DFT results

When AlIn₃N₂PAs (P1) is calculated with DFT-HSE06, the calculated band gap is 0.91 eV.
We ran DFT-PBEsol on BaZn2AlGe (Imm2) and found that its calculated band gap is 0.00 eV.
In experiments on unstrained BiNbO4 (Pnna), the band gap is 3.08 eV (powder, diffuse reflectance). When BiNbO₄ (Cmc2₁) (+1% biaxial strain in the (001) plane) is calculated with PBEsol0, the calculated band gap is 4.24 eV.
When Pb2SrS3 (P-3m1) is calculated with DFT-PBEsol, the calculated band gap is 1.03 eV.